| Crystal | Symmetry | experiment | Functional | Remark | Formation energy [eV per atom] |
|---|---|---|---|---|---|
| AgInS2 | Aem2 | - | revTPSS | doubtful: it includes the strain energy of another functional's geometry | -0.30 |
| NbSrO3 | P4/mbm | - | PBE | - | -3.05 |
| AuCuAg | I4mm | - | PBEsol | - | -0.01 |
| FeLaO3 | Pm-3m | FeLaO3 (Pnma): formation enthalpy = -1351 kJ/mol (compiled experimental thermochemistry) | PBEsol | - | -2.50 |
| ZnSe | P4/nmm | ZnSe (F-43m): formation enthalpy = -38 kcal/mol (298 K) | r2SCAN | doubtful: it includes the strain energy of another functional's geometry | -0.65 |
| Na2TeO | P31m | - | PBE | - | -0.92 |
| Cd3P2 | Pn-3m | Cd3P2 (P42/nmc): formation enthalpy = -113 kJ/mol (298 K) | PBE+rVV10L | - | 0.16 |
| Al2InB2N5 | R3m | - | PBEsol | - | -0.63 |
| ZnSn5Se6 | Cmm2 | - | LDA | - | -0.30 |
| Ag3Co | R-3m | - | MACE-MPA-0 (machine-learned potential) | - | 0.26 |
| ZnGa2SiO6 | P4/mmm | - | SevenNet-0 (machine-learned potential) | - | -0.99 |
| zircon-type ScPO4 | - | - | SevenNet-l3i5 (machine-learned potential) | - | -2.90 |
| Ga4InAs5 | I-4m2 | - | r2SCAN+D3(BJ) | doubtful: it includes the strain energy of another functional's geometry | -0.41 |
| Ge11Sn | Cm | - | SevenNet-0 (machine-learned potential) | - | 0.01 |
| FePt2Ni | P4/mmm | - | PBEsol | - | -0.19 |
| Si7C4Ge3 | R3m | - | PBE+D2 | doubtful: it includes the strain energy of another functional's geometry | 0.18 |
| AlNiCoPt | P4mm | - | PBE | - | -0.33 |
| ScGaAl2As4 | I4/mmm | - | r2SCAN | - | -0.45 |
| Hf2CAl | Imm2 | - | r2SCAN | - | -0.33 |
| WVCO | P3m1 | - | PBEsol | - | -0.55 |
| HgMgSeTe | P4/mmm | - | PBEsol | - | -0.53 |
| HfMnSi | Cmcm | - | MACE-MPA-0 (machine-learned potential) | - | -0.67 |
| Ge3Si3N8 | C2 | - | PBE | doubtful: it includes the strain energy of another functional's geometry | -0.45 |
| Ru2Ti2AsP | P-6 | - | PBEsol | - | -0.89 |
| AlScGaInS6 | R3 | - | WC | - | -1.10 |
| ZrHf4N5 | R-3m | - | PET-OMat-S (machine-learned potential) | - | -1.81 |
| Al2In2PAs3 | R3m | - | LDA | - | -0.32 |
| Al2GaIn2As5 | Imm2 | - | PBEsol | - | -0.31 |
| ZrSi | Cmmm | ZrSi (phase not stated): formation enthalpy = -155 kJ/mol (298 K) | PET-OMAD-S (machine-learned potential) | doubtful: it relaxed to a cell whose proportions differ from the given one's by over 8% | -0.63 |
| PdNiZn2 | P4/mmm | - | LDA | doubtful: it includes the strain energy of another functional's geometry | -0.37 |
| Bi4Nb3Ta | C2 | - | r2SCAN | doubtful: it includes the strain energy of another functional's geometry | 0.34 |
| GaScN2 | Imma | - | PET-OMAD-S (machine-learned potential) | - | -1.09 |